First-principles data

Formula  Symmetry  System  Method  Remark  Calculated band gap [eV]  measured
TaWSe4  Pmma  sheet, 2 layers  HISS  -  0.00  -
orthorhombic Au$_2$SnBi  Pmmn  (100) face, 8.8 Å film  HSE06  -  0.00  -
Sc$_2$As$_2$STe$_5$  -  atomically thin sheet  r²SCAN  -  0.44  -
rhombohedral Ti$_2$RhNiSb$_2$  R3m  (11$\bar{2}$0) face, 4.2 Å film  PBEsol+SOC  doubtful: the gap is so narrow that the bands may be crossed or inverted  0.02  -
monoclinic AgAs$_2$  P2$_1$/c  (001) face, 11.5 Å film  HSE06  -  0.00  -
monoclinic SnTaO$_3$  C2  -  HSE06  doubtful: the gap is so narrow that the bands may be crossed or inverted  0.12  -
tetragonal Pt$_4$Ni  I4/m  -  PBEsol+DMFT  -  0.00  -
monoclinic IrNiSe$_4$  C2/m  atomically thin sheet, 3 layers  rev-vdW-DF2  -  0.00  -
rhombohedral YAlCO  R$\bar{3}$m  (11$\bar{2}$0) face, 8.6 Å film  HSEsol  -  1.46  -
monoclinic RhSnTe  P2$_1$/c  -  HISS+SOC  -  0.69  -
monoclinic Ca$_2$Pd$_2$Bi  C2/c  (100) face, 14.6 Å film  r²SCAN  -  0.00  -
TaNi2Te3  P21/m  -  HSE06+D3(BJ)  -  0.00  -
HfNbCS  P-6m2  (11-20) surface, 5.0 Å film  HISS  -  0.00  -
tetragonal BaVNiAs$_2$  I$\bar{4}$m2  (100) face, 7.9 Å film  HSE06  doubtful  0.35  -
La6ZnIn  I4/mmm  (100) surface, 5.3 Å film  HSE06  -  0.00  -
orthorhombic BaMgSnAs$_2$  Cmc2$_1$  (100) face, 9.1 Å film  N12-SX  -  0.79  -
CaAgF4  I41/a  (001) surface, 10.1 Å film  HSE06  -  0.00  -
orthorhombic Cu$_2$SiS$_3$  Cmc2$_1$  -  r²SCAN  -  1.56  Cu2SiS3 (Cc): band gap = 2.56 eV (powder)
KAgF3  Pnma  (100) surface, 12.3 Å film  HSE06  -  0.00  -
orthorhombic Zr$_2$V$_2$Cu$_3$AgGa$_8$  Fmm2  -  HSE06  -  0.00  -
monoclinic MgTi$_5$N$_6$  C2/m  (010) face, 13.4 Å film  HSE12s  -  0.00  -
K3YCl6  R-3  -  PBEsol  -  5.39  -
trigonal Fe$_5$Co  P$\bar{3}$m1  (11$\bar{2}$0) face, 5.9 Å film  PBEsol  -  0.00  -
tetragonal LiSrBi  P4/nmm  (100) face, 4.8 Å film  HSE06  -  0.82  -